DFT results

When MnP-type CrP (Pnma) is calculated with PBEsol, the formation energy per atom is -0.7 eV atom⁻¹. As measured, it has a formation enthalpy of -124.2 kJ/mol (298.15 K, chemical vapour transport equilibria).
When SnSi (Imm2) is calculated with r2SCAN (remark: doubtful: it includes the strain energy of another functional's geometry), the formation energy per atom is 0.2 eV atom⁻¹.
When monoclinic Ti2SiGe3 (C2) is calculated with MACE-MPA-0 (machine-learned potential), the formation energy per atom is -0.4 eV atom⁻¹.
We ran optB88-vdW on monoclinic ZrSnS4 (zirconium tin sulfide) (P2/m) and found that its formation energy per atom is -1.2 eV atom⁻¹.
When orthorhombic Sn3GeO8 (Immm) is calculated with PBEsol, the formation energy per atom is -1.7 eV atom⁻¹.
When rhombohedral GeP3 (R-3m) is calculated with PET-MAD-S 1.6 (machine-learned potential), the formation energy per atom is 0.0 eV atom⁻¹.
We ran PBEsol on A15 Zr3Au (Pm-3n) and found that its formation energy per atom is -0.4 eV atom⁻¹.
When tetragonal Rb4F2BrCl (P4/m) is calculated with PBE, the formation energy per atom is -2.2 eV atom⁻¹.